We ran r²SCAN on the (113) surface of Hf2Co7 (Fmmm) and found that its γ_surf is 2.51 J/m^2.
We ran r2SCAN+U on CaVSiO5 (P21/c, #14) and found that its largest atomic magnetic moment is 0.74 μB, its μ_0M_s is 0.00 T and its energy advantage of parallel spin alignment over the best alternative arrangement is -1 meV per magnetic atom.
We ran r²SCAN on the (101) surface of LiAgAl2Se4 (I-4) and found that its γ_surf is 0.47 J/m^2.
When 4H-strontium manganese trioxide (P63/mmc, #194) is calculated with r2SCAN+U, the largest atomic magnetic moment is 2.51 μB, the μ_0M_s is 0.00 T and the energy advantage of parallel spin alignment over the best alternative arrangement is -71 meV per magnetic atom. When SrMnO3 (Pm-3m) is measured, the ordered moment is 2.6 μB (for Mn, 77 K, neutron diffraction).
We ran r²SCAN on Mn8Si2B3 (Pmmn, #59) and found that its bulk elastic modulus is 152 GPa.
We ran r²SCAN on BaScO3 (Pm-3m) and found that its largest atomic magnetic moment is 0.34 μB, its μ_0M_s is 0.16 T, its Fermi-level spin polarization magnitude is 100 % and its energy advantage of parallel spin alignment over the best alternative arrangement is 24 meV per magnetic atom.
When CaGeF6 (R-3, #148) is calculated with r²SCAN, the net spin moment is 0.00 μB per atom.
When xenotime yttrium(III) phosphate (gap: G0W0) is calculated with the Bethe-Salpeter equation (on r2SCAN's bands), the BSE-calculated electron–hole binding energy of the lowest-lying spin-singlet exciton is 1.257 eV, the first bright exciton energy above S1 is 138 meV, the energy of the first non-dark singlet exciton relative to the lowest singlet is 138 meV, the total oscillator strength of the lowest bright exciton is 6.47 per nm³, the polarization-maximized oscillator strength of the lowest bright excitonic transition is 9.7 per nm³ and the singlet–triplet energy gap ΔEST is 122.2 meV.
We ran r²SCAN on MgAl2SiN4 (Pmn21, #31) and found that its shear modulus of elasticity is 123 GPa and its Young modulus is 306 GPa.
We ran r²SCAN on AgCu2AsS4 (I-42m, #121) and found that its atomic volume is 19.4 A^3/atom.
We ran r2SCAN+rVV10 on CaLaCrVO6 (Pc, #7) and found that its crystal density is 5.62 g/cm³, its formation energy ΔEcp relative to the most competing phases is 14 meV/atom and its cohesion energy is 6.38 eV/atom.
When Ti3W2MoB4 (Amm2, #38) is calculated with r²SCAN, the crystal density is 9.48 g/cm³, the formation energy ΔEcp relative to the most competing phases is 31 meV/atom, the cohesion energy is 6.73 eV/atom and the total DOS at the Fermi energy is 0.26 per eV per atom.